Calculations on a neutral Ru interstitial in RuNi2Si6 (space group Immm) (36-atom cell, from the pure elements) with r²SCAN (remark: doubtful: it includes the strain energy of another functional's geometry) yield an E_form of -0.3 eV.
Calculations on SnZrHf2O8 (space group Immm) with LAK (remark: doubtful: it includes the strain energy of another functional's geometry) yield a ΔE_f of -3.4 eV per atom.
Calculations on a sheet of Al2SeS (space group P3m1) (2 layers) with HSE06@PBE yield an ionization energy of 6.3 eV.
With r²SCAN, we obtain for the (10-10) surface of AgLiCl2 (space group R-3m) (5.4 Å film) a nearest-neighbor distance averaged over all atoms of 2.434 Å, a film thickness measured between the outermost atomic centers of 4.785 Å and a minimum interatomic distance of 2.286 Å.
Calculations on the (110) surface of Hf3TiC2N2 (space group P4mm) (9.1 Å film) with GGA-PBE yield a D(E) averaged from about 0.2 eV below to about 0.2 eV above E_F of 0.202 states/eV per atom.
Calculations on LuScSbBi (space group R3m) with PET-OMAD-S (machine-learned potential) (remark: without LO-TO splitting) yield a top zone-centre optical mode of 216 cm^-1.
With GGA-PBEsol, we obtain for the (11-20) surface plane of Sn2AuPd2 (space group P3m1) (4.4 Å thick film) a work function φ of 4.6 eV.
With r²SCAN, we obtain for the (100) surface plane of VNb3 (space group Pmma) (8.0 Å thick film) (remark: doubtful: it includes the strain energy of another functional's geometry) an E_surf of 2.4 J/m².
Calculations on the (010) surface of TaVO5 (space group P21/m) (5.6 Å film) with LDA+U yield an electron affinity of 4.8 eV.
With PBE+D3, we obtain for a 2D sheet of aluminium nitride an electron affinity of 2.4 eV.
With GGA-PBE, we obtain for the (110) surface plane of lithium zinc phosphide (space group F-43m) (6.1 Å thick film) a calculated E_gap of 0.8 eV. In the lab, bulk LiZnP (F-43m) shows a band gap of 2.04 eV (optical measurement at room temperature).
With GGA-PBE, we obtain for FeAgAs (space group P4/nmm) (remark: doubtful: it includes the strain energy of another functional's geometry) a ΔE_f of 0.1 eV per atom.